Calculated properties

Within HSE06+D3, 4H-SnS2 (space group P6_3mc, No. 186) is found to have a volume of 23.4 Å³ per atom.
Within DFT (PBEsol), trigonal InSnSb (space group P3m1, No. 156) is found to have a volume of 28.2 Å³ per atom.
Within PET-OMat-S (machine-learned potential), rhombohedral Sr2PtAl (space group R3m, No. 160) is found to have a volume of 35.0 Å³ per atom.
Within TM, tetragonal Zr6CN5 (space group P4/mmm, No. 123) is found to have a volume of 12.2 Å³ per atom.
rhombohedral Lu2SiSe (space group R-3m, No. 166) was studied in optB88-vdW, where its volume equals 23.1 Å³ per atom.
Within HISS, orthorhombic MoPt2 (space group Immm, No. 71) ((100)-plane biaxial strain: -0.8%) is found to have a volume of 14.6 Å³ per atom. Measurements on unstrained MoPt2 (Immm) find a volume of 15.06 Å³/atom (diffraction).
cubic NaCdBi (space group F-43m, No. 216) was studied in DFT (LDA), where its volume equals 27.8 Å³ per atom.
monoclinic ZrSSe (space group P2_1/m, No. 11) ((100)-plane biaxial strain: -1.5%) was studied in optPBE-vdW, where its volume equals 24.7 Å³ per atom.
tetragonal Hg3Zn4Se7 (space group I-4m2, No. 119) was studied in PBEsol+D3, where its volume equals 24.7 Å³ per atom.
Within DFT (r2SCAN), CdHg3Se4 (space group Pm-3m) is found to have a volume of 23.5 Å³ per atom.
tetragonal Na2AgPoF (space group P4/mmm, No. 123) was studied in DFT (r2SCAN), where its volume equals 20.9 Å³ per atom.
tetragonal Hg3S2Te (space group I-4m2, No. 119) was studied in DFT (r2SCAN), where its volume equals 29.1 Å³ per atom.